Q: What does DFT-PBEsol give for Si2GeSn in P3m1 (+2.4% biaxial strain in the (11-20) plane, other dimensions held)?
A: The DOS within ~0.2 eV of EF is 0.213 states/eV per atom, the E_strain is 12.28 meV/atom and the direction-averaged in-plane stress σip (positive for tension) is 3.387 GPa.

Q: What does DFT-PBE give for ordered AlP0.8As0.2 in I-4, #82 (remark: doubtful: it includes the strain energy of another functional's geometry)?
A: The ΔEf is -0.60 eV/atom.

Q: What does DFT (LDA) give for Ge2Ga2Te5 in P-3m1, #164?
A: The ΔEf is -0.13 eV/atom.

Q: What does DFT-PBEsol give for Au2In in P63/mmc, #194 (at the lattice parameters of Cu2In)?
A: The DOS within ~0.2 eV of EF is 0.150 states/eV per atom.

Task: estimate the PBE+U result for Fe3MnSiO7 in P63, #173.
Answer: lattice parameter a 7.986 Å and lattice constant c 4.894 Å

Q: What does PET-OMAD-S (machine-learned potential) give for trigonal tellurium in P3121, #152 (under uniaxial strain of -1.5% in the [11-20] direction)?
A: The E_strain is 0.838 meV/atom and the σ_uniaxial (tensile > 0) is -0.450 GPa.

Q: What does DFT-r2SCAN give for hcp Pd in P63/mmc (remark: without LO-TO splitting)?
A: The highest-frequency Γ mode without LO–TO splitting is 213 cm⁻¹.

Q: What does PET-MAD-S 1.6 (machine-learned potential) give for wurtzite zinc selenide in P63mc, #186 (biaxially strained by -1.5% in the (0001) plane)?
A: The volume is 22.3 Å3/atom.
Measurements on unstrained ZnSe (P63mc) find a volume of 22.39 Å³/atom (diffraction).

Task: estimate the DFT-r2SCAN result for MgZn3O4 in P3m1.
Answer: me* 0.25 mₑ

Task: estimate the DFT-PBEsol result for CuScF4 in R-3m (remark: doubtful).
Answer: hole effective mass mh* harmonically averaged over directions 4.788 mₑ

Q: What does DFT (LDA) give for copper indium diselenide in P3m1, #156?
A: The lowest q = 0 optical phonon frequency ν_opt (minus sign if imaginary) is 28.17 cm⁻¹.

Q: What does HSEsol give for ordered MoSe1.75Te0.25 in Pm, #6 (biaxially strained by +4.5% in the (001) plane)?
A: The theoretical minimum direct band gap is 1.246 eV.

Task: estimate the PET-OMAD-S (machine-learned potential) result for Y2Sc3N5 in C2/m.
Answer: lowest q = 0 optical phonon frequency ν_opt (minus sign if imaginary) 156.2 cm⁻¹

Task: estimate the PBE+SOC result for SiWO5 in I4mm, #107 (at 3 gigapascals).
Answer: volume 14.7 Å3/atom

Task: estimate the DFT-r2SCAN result for ordered NaTa0.5Nb0.5O3 in R3, #146 (biaxially strained by -1% in the (0001) plane).
Answer: theoretical VBM–CBM gap 3.15 eV

Task: estimate the DFT (LDA) result for tungsten ditelluride in R3m, #160.
Answer: incompressibility 53 GPa

Q: What does revTPSS give for yttrium niobate in P-4m2, #115 (at 2 gigapascals) (remark: doubtful)?
A: The me* is 0.59 mₑ.

Q: What does PBE+D3(BJ) give for AlNbAs2Cl2 in P2/m, #10 (at 2 gigapascals)?
A: The volume is 19.2 Å3/atom.

Task: estimate the rigid-ion Morse (force field) result for ordered Sn0.5Si0.5O2 in Cmmm, #65.
Answer: incompressibility 259 GPa

Task: estimate the PBE+U result for Ho3GdIr14C6 in P6/mmm.
Answer: volume 14.3 Å3/atom

Q: What does Stillinger-Weber (force field) give for CdZnS2 in P3m1 (-1% biaxial strain in the (11-20) plane) (remark: without LO-TO splitting)?
A: The highest-frequency Γ mode without LO–TO splitting is 458 cm⁻¹.

Task: estimate the PET-MAD-S 1.6 (machine-learned potential) result for SrHfP6 in Cm, #8 (remark: without LO-TO splitting).
Answer: highest-frequency Γ mode without LO–TO splitting 456 cm⁻¹

Q: What does MACE-MPA-0 (machine-learned potential) give for LaPbAlNbO6 in P4/nmm, #129?
A: The ΔEf is -2.70 eV/atom.

Q: What does PET-OMat-S (machine-learned potential) give for NiRu in P4/mmm (on the lattice of NiFe)?
A: The G_VRH is 161.8 GPa, the polycrystalline Young's modulus (Hill) is 428.4 GPa, the elastic stiffness coefficient c11 is 604.7 GPa, the elastic stiffness coefficient c12 is 299.1 GPa, the elastic stiffness coefficient c13 is 335.9 GPa and the elastic stiffness coefficient c33 is 501.5 GPa.

Task: estimate the revPBE result for GaSc2BBi4 in P3m1 (remark: doubtful).
Answer: DOS within ~0.2 eV of EF 0.131 states/eV per atom

Q: What does DFT-PBEsol give for ordered W0.75Mo0.25O3 in P4mm, #99 (biaxially strained by -2% in the (001) plane)?
A: The relative change in the (001) interplanar spacing is 2.166 %.

Q: What does DFT-PBEsol give for YInGa4Al2N8 in Pm, #6 (under uniaxial strain of -2.4% in the [100] direction)?
A: The volume is 12.2 Å3/atom.

Q: What does PET-OMat-S (machine-learned potential) give for TaZr2N3 in I4/mmm?
A: The volume is 11.7 Å3/atom.

Q: What does DFT-PBEsol give for Ir3Pd in Pm-3m, #221 (at the lattice parameters of Ni3Pd) (remark: doubtful)?
A: The mean Fermi velocity ⟨vF⟩ is 4.949 10⁵ m/s.

Q: What does MACE-MPA-0 (machine-learned potential) give for ordered Na0.5Li0.5BiO3 in Cmmm, #65?
A: The volume is 13.7 Å3/atom.

Q: What does DFT-PBEsol give for ordered Sc0.5In0.5N in C2/m, #12 (biaxially strained by +2% in the (001) plane)?
A: The lattice parameter a is 17.06 Å, the unit-cell edge length b is 3.295 Å, the lattice constant c is 5.535 Å, the density is 6.388 g/cm3, the average distance from each atom to its closest neighbor is 2.254 Å and the d_min(In–first shell) is 2.257 Å.

Task: estimate the DFT-PBEsol result for SrPbTi2O6 in P4/mmm, #123 (biaxially strained by +2.25% in the (001) plane).
Answer: volume 12.3 Å3/atom